Q: What does vdW-DF-cx+SOC give for Re<sub>3</sub>Se<sub>2</sub>Te<sub>4</sub> (P-6m2)?
A: The net moment is 0.01 μB/atom.

Task: estimate the HSE06+BSE result for YbFCl (P4/nmm) (at 12 GPa).
Answer: median energy of the optical transitions 10.54 eV

Q: What does evGW0@r2SCAN give for HgI (I4/mmm)?
A: The calculated band gap is 3.14 eV.
Experiment gives it a band gap of 2.37 eV (at 300 K, by optical absorption, on a single crystal).

Q: What does r2SCAN+rVV10 give for C8H18As2O4 (C2/m)?
A: The volume is 10.3 Å³/atom.

Q: What does r2SCAN meta-GGA give for TiRuNi3Al3 (Amm2) (+1.6% uniaxial strain along [100], other dimensions held)?
A: The density of states within about 0.2 eV of the Fermi level is 0.606 states/eV per atom, the energy relative to the unstrained cell is 2.938 meV/atom and the uniaxial stress, positive in tension is 5.045 GPa.

Task: estimate the vdW-DF result for Ca<sub>6</sub>AlSnO<sub>2</sub> (Fm-3m) (+1.5% biaxial strain in the (001) plane).
Answer: density of states within about 0.2 eV of the Fermi level 0.551 states/eV per atom

Task: estimate the DFT (PBEsol) result for Ag<sub>2</sub>PbSe<sub>3</sub> (Cmc2<sub>1</sub>).
Answer: density 6.528 g/cm³, mean distance to the nearest neighbour 2.594 Å, lattice constant a 12.93 Å, lattice constant b 7.372 Å, lattice constant c 7.042 Å and mean distance from the Pb site to its 4 nearest neighbours 2.710 Å

Q: What does r2SCAN meta-GGA give for MgTiCdGa (Pmmm) (-1.5% biaxial strain in the (010) plane)?
A: The reflectance at 589 nm is 48.14 %, the refractive index at 589 nm is 3.306, the extinction coefficient at 589 nm is 2.638, the refractive index at 193 nm is 0.778 and the extinction coefficient at 193 nm is 2.580.

Q: What does MACE-MPA-0 (machine-learned potential) give for ZnSiP2 (Pna21) (+0.75% uniaxial strain along [100])?
A: The volume is 19.7 Å³/atom.

Task: estimate the DFT (PBEsol) result for SnSi<sub>5</sub>N<sub>8</sub> (F-43m).
Answer: density 4.847 g/cm³, mean distance to the nearest neighbour 1.856 Å, lattice constant a 7.983 Å and mean distance from the Sn site to its 4 nearest neighbours 1.966 Å

Task: estimate the r2SCAN meta-GGA result for Lu<sub>4</sub>ZrAg<sub>5</sub> (P4/mmm).
Answer: density of states within about 0.2 eV of the Fermi level 0.756 states/eV per atom, shear modulus (Hill average) 29.20 GPa, Young's modulus (Hill average) 78.73 GPa, elastic constant C11 110.4 GPa, elastic constant C12 75.02 GPa and elastic constant C13 73.63 GPa

Task: estimate the HSE06+D3(BJ) result for W2Mo2S5Te3 (P3m1).
Answer: calculated band gap 0.35 eV

Task: estimate the PET-MAD-S 1.6 (machine-learned potential) result for PbMgF<sub>4</sub> (Cmcm).
Answer: lowest optical phonon at the zone centre (negative if imaginary) -84.76 cm⁻¹

Q: What does r2SCAN+SOC give for Pd2MnGa (Fm-3m) (on the lattice of Co2MnGa)?
A: The net moment is 0.99 μB/atom.

Task: estimate the MACE-MPA-0 (machine-learned potential) result for Cu<sub>2</sub>CoGaSe<sub>4</sub> (I-42m).
Answer: lowest optical phonon at the zone centre (negative if imaginary) 72.87 cm⁻¹

Task: estimate the PBEsol+SOC result for TaPt<sub>4</sub>Se<sub>8</sub>Te<sub>2</sub> (P3m1).
Answer: density of states within about 0.4 eV of the Fermi level 0.393 states/eV per atom

Q: What does TM give for Ti<sub>4</sub>Ru<sub>5</sub>Al (P4/mmm)?
A: The calculated band gap is 0.00 eV.

Q: What does BLYP give for Ni9AuSn2 (P4/mmm)?
A: The density of states within about 0.4 eV of the Fermi level is 1.170 states/eV per atom, the spin polarisation near the Fermi level is -21.31 % and the largest spin moment on one atom is 0.372 μB.

Task: estimate the r2SCAN+D3(BJ) result for C<sub>18</sub>H<sub>8</sub>B<sub>2</sub>N<sub>4</sub>O<sub>4</sub> (P-1) (at 3 GPa).
Answer: longest distance from H to its first shell of neighbours 1.080 Å and change in volume -14.08 %

Task: estimate the DFT (PBEsol) result for ScBiS<sub>3</sub> (R3c) (-1% biaxial strain in the (0001) plane).
Answer: volume 23.1 Å³/atom

Q: What does DFT-LDA give for CsKTeSe (P3m1)?
A: The mean electron mass is 0.24 m_e.

Q: What does r2SCAN meta-GGA give for LaZnHfAs<sub>3</sub> (P2<sub>1</sub>/m) (-1.2% uniaxial strain along [001])?
A: The longest distance from La to its first shell of neighbours is 3.153 Å and the mean transverse strain is 0.370 %.

Q: What does DFT (PBEsol) give for Ni<sub>3</sub>In<sub>2</sub>Te<sub>2</sub> (C2/m)?
A: The density of states within about 0.2 eV of the Fermi level is 0.470 states/eV per atom.

Q: What does DFT (PBEsol) give for Tl<sub>2</sub>MnSiSe<sub>4</sub> (I-42m)?
A: The bulk modulus is 32 GPa.